Simulation summary

[DFT (PBEsol)] yttrium germanide YGe2 (space group P6/mmm, hexagonal): average volume per atom = 21 Å^3/atom
[SOGGA11] Y2S2Se (space group C2/m, monoclinic): average volume per atom = 28 Å^3/atom
[hybrid DFT (HSE06)] Ir4AgCu (space group Amm2): average volume per atom = 14 Å^3/atom
[PET-OMat-S (machine-learned potential)] K4AuCuAsP (space group Cm, monoclinic), at 1 GPa: average volume per atom = 27 Å^3/atom
[DFT (PBEsol)] Co5Al4Ge (space group P4/mmm): average volume per atom = 11 Å^3/atom
[PET-OMat-S (machine-learned potential)] cadmium tungsten selenide CdWSe4 (space group P2/c, monoclinic): average volume per atom = 26 Å^3/atom
[SevenNet-l3i5 (machine-learned potential)] tungsten molybdenum chromium carbide WMoCr2C2 (space group Pm, monoclinic): average volume per atom = 11 Å^3/atom
[hybrid DFT (HSE06)] Pt-Sn compound PtSn4 (space group Ccce, orthorhombic): average volume per atom = 24 Å^3/atom [measured: volume 23.39 Å³/atom (diffraction)]
[r²SCAN+SOC] tetragonal scheelite BiVO4, (001) biaxial strain, ε = +0.8%: average volume per atom = 13 Å^3/atom [measured: unstrained BiVO4 (Pbcn): volume 13.46 Å³/atom (diffraction)]
[DFT (PBEsol)] Cr-Cu-Al-In compound Cr2Cu4Al5In3 (space group C2, monoclinic): average volume per atom = 16 Å^3/atom
[DFT (PBEsol)] Nb5Si3 (space group I4/mcm), at 4 GPa: average volume per atom = 16 Å^3/atom [measured: Nb5Si3 (I4/mcm) at ambient pressure: volume 16.03 Å³/atom (diffraction)]
[PET-MAD-S 1.6 (machine-learned potential)] Au-In compound Au6In (space group R-3, rhombohedral), at 5 GPa: average volume per atom = 18 Å^3/atom
[DFT (LDA)] scandium carbide ScC2 (space group C2/m, monoclinic): average volume per atom = 11 Å^3/atom
[DFT (r2SCAN)] cadmium tin sulfide Cd2Sn5S7 (space group R3m, rhombohedral): average volume per atom = 32 Å^3/atom
[DFT (PBEsol)] β-MoNi4: average volume per atom = 11 Å^3/atom [measured: volume 11.66 Å³/atom (diffraction)]
[DFT (r2SCAN)] L12 YAl3: average volume per atom = 19 Å^3/atom
[DFT (LDA)] InGaSeTe (space group P-6m2, hexagonal): average volume per atom = 28 Å^3/atom
[DFT (r2SCAN)] SrPd5 (space group F-43m): average volume per atom = 18 Å^3/atom [measured: SrPd5 (P6/mmm): volume 18.66 Å³/atom (diffraction)]
[DFT (PBEsol)] Ru9Pt (space group P-6m2), at 10 GPa: average volume per atom = 13 Å^3/atom
[DFT (PBEsol)] NbMoSi3C5 (space group P3m1, trigonal): average volume per atom = 11 Å^3/atom
[PET-MAD-S 1.6 (machine-learned potential)] AgAlHBr3 (space group P1, triclinic): average volume per atom = 30 Å^3/atom
[PET-OMat-S (machine-learned potential)] Sc-Ti-Cu compound ScTiCu (space group Cmmm, orthorhombic): average volume per atom = 17 Å^3/atom
[vdW-DF-cx] Lu-Au compound LuAu2 (space group P6/mmm, hexagonal), uniaxially strained by +1.2% along [0001]: average volume per atom = 20 Å^3/atom
[MACE-MPA-0 (machine-learned potential)] Nb-Ru-Co compound Nb2Ru3Co (space group R-3m, rhombohedral): average volume per atom = 15 Å^3/atom